Simulation summary

[PET-MAD-S 1.6 (machine-learned potential)] aluminum tantalate (#115): average volume per atom = 9.8 Å³/atom [experiment: AlTaO4 (C2/m): volume = 11.73 Å³/atom (diffraction)]
[r²SCAN] Bi1 Fe1 O6 Pb1 Ti1 (#44), under biaxial strain of +3% in the (001) plane: maximum distance from Bi to its first-shell neighbors = 2.285 angstrom, strain perpendicular to the (001) plane = -5.670 %
[HSE06@PBE] lithium peroxide (#189): calculated Eg^dir = 5.210 eV [experiment: LiO (P63/mmc): optical gap = 3.0 eV (powder, 295 K, UV/Vis diffuse reflectance)]
[GW (G0W0@PBE)] ordered Ga0.5Al0.5N (#123): calculated Eg^dir = 3.185 eV
[LDA] In3GaSe3S (P3m1) (remark: doubtful: the gap is so narrow that the bands may be inverted): harmonic mean of the directional hole effective masses = 0.096 m_e
[GGA-PBEsol] Hf1 O6 Pb1 Sr2 (#225) (remark: doubtful): harmonic mean of the directional hole effective masses = 1.208 m_e
[GGA-PBEsol] KCuNbN2 (P-4m2), +1.6% biaxial strain in the (100) plane: unit cell dimension c = 6.323 angstrom, theoretical density = 4.343 g/cm³, average nearest-neighbor distance = 2.213 angstrom, minimum first-shell coordination distance d_min of K = 2.874 angstrom, maximum distance from K to its first-shell neighbors = 3.174 angstrom, strain perpendicular to the (100) plane = -1.132 %
[LDA] Al1 Cr3 N1 (#221) (remark: without LO-TO splitting): highest phonon wavenumber at q = 0 (without LO–TO splitting) = 701 cm^-1
[GGA-PBEsol] TaV4Si3 (I4/mcm): average volume per atom = 13.5 Å³/atom
[GGA-PBEsol] ordered Cd0.75Zn0.25S0.75Se0.25 (#160): c13 = 44.47 GPa, c33 = 102.1 GPa, c44 = 17.12 GPa, Poisson's ratio νH in the Hill approximation = 0.357, vL (polycrystal) = 4.233 km s⁻¹, polycrystalline transverse sound velocity = 1.995 km s⁻¹
[PBE+D3(BJ)] As1 Bi1 Se1 Te2 (#160) (remark: without LO-TO splitting): highest phonon wavenumber at q = 0 (without LO–TO splitting) = 191 cm^-1
[GGA-PBEsol] Mn3Sn (P63/mmc), spins ferromagnetic: unit cell dimension a = 5.368 angstrom, unit cell dimension c = 4.248 angstrom, theoretical density = 8.882 g/cm³, average nearest-neighbor distance = 2.496 angstrom
[MACE-MPA-0 (machine-learned potential)] Co1 Cu1 In2 Li4 (#160), under biaxial strain of +1.5% in the (11-20) plane, other dimensions fixed: E(ε) − E(0) = 2.426 meV per atom, average in-plane stress (tensile positive) = 1.597 GPa
[GGA-PBEsol] ordered Mg0.5Zn0.5O (#8), under biaxial strain of +1.5% in the (001) plane, other dimensions fixed: minimum optical phonon frequency ω_min at the Γ point (imaginary modes negative) = 107.9 cm^-1, relative permittivity εr (electronic contribution, averaged over directions) = 3.792, zero-frequency electronic refractive index (directional average) = 1.947
[LDA] AlN (Fm-3m) (remark: without LO-TO splitting): highest phonon wavenumber at q = 0 (without LO–TO splitting) = 484 cm^-1 [experiment: AlN (F-43m): highest zone-centre phonon = 646 cm⁻¹ (film, infrared spectroscopic ellipsometry)]
[PBE+U] Co1 Li1 Nb1 O4 (#95): E_f = -2.45 eV/atom